Computed values

HfZrTaN₃ (space group P3m1) was studied in DFT (PBE), where its mean atomic volume equals 11.5 Å^3/atom.
Within DFT-LDA, TiSiO4 (space group Cmmm) (-0.5% biaxial strain in the (001) plane) is found to have a direction-averaged hole mass mh (harmonic mean) of 1.589 m0, a strain energy per atom of 0.672 meV/atom and an average in-plane stress (σxx + σyy)/2 (tensile > 0) of -2.442 GPa.
fluorite-type CoSi₂ (space group Fm3̄m) (+1% (001) biaxial strain) was studied in DFT-LDA, where its ρ equals 5.132 g/cm^3, its average nearest-neighbor distance ⟨dNN⟩ equals 2.296 Å, its shortest bond length from Co to its first coordination sphere equals 2.296 Å, its first-shell Co bond distance (max.) equals 2.296 Å and its lattice strain Δd/d0 of the (001) planes equals -1.119 %. Experiment gives unstrained CoSi2 (cubic, Fm-3m) a density of 5 g/cm³.
half-Heusler YPtSb (-1% (001) biaxial strain) was studied in DFT (PBEsol), where its mean atomic volume equals 22.9 Å^3/atom. Experimentally, unstrained YPtSb (F-43m) has a volume of 23.05 Å³/atom (diffraction).
EuPbTe2 (space group R-3m) (+1.6% uniaxial strain along [0001], other dimensions held) was studied in DFT (PBE), where its total magnetic moment per atom equals 1.75 μ_B/atom.
Within DFT (PBE), Hf3ZrC2N2 (space group P4mm) is found to have a mean atomic volume of 12.2 Å^3/atom.
CaLiNiP₂ (space group I4̄m2) was studied in DFT (PBEsol), where its ρ equals 3.847 g/cm^3, its average nearest-neighbor distance ⟨dNN⟩ equals 2.425 Å, its a equals 3.891 Å, its cell parameter along the c axis equals 9.557 Å and its average nearest-neighbor distance at the 4-coordinate Li site equals 2.319 Å.
Within DFT (PBE), Ge₆SSe₂Te₃ (space group C2/m) (remark: doubtful: the gap is so narrow that the bands may be inverted) is found to have a direction-averaged hole mass mh (harmonic mean) of 0.043 m0.